Computed values

- hexagonal NaSnN (P63mc): r2SCAN+rVV10 average volume per atom 17.2 Å³ per atom [observed: volume 17.44 Å³/atom (220 K, diffraction)]
- cubic FeRe3O12 (Fd-3): r2SCAN+U average volume per atom 23.4 Å³ per atom
- cubic Ti2MoAu (Fm-3m): DFT-r2SCAN average volume per atom 16.0 Å³ per atom
- monoclinic Cs2BaSrI6 (P21/m): r2SCAN+rVV10 average volume per atom 47.2 Å³ per atom
- monoclinic ThTe2I2 (C2/m): r2SCAN+D4 average volume per atom 41.0 Å³ per atom [observed: volume 39.44 Å³/atom (diffraction)]
- monoclinic rhenium oxytrichloride (C2/m): r2SCAN+rVV10 average volume per atom 21.4 Å³ per atom
- SrSiOS2 (Cm): DFT-r2SCAN average volume per atom 24.3 Å³ per atom
- orthorhombic Ba2LuGaO5 (Cmcm): DFT-HSE06 average volume per atom 16.3 Å³ per atom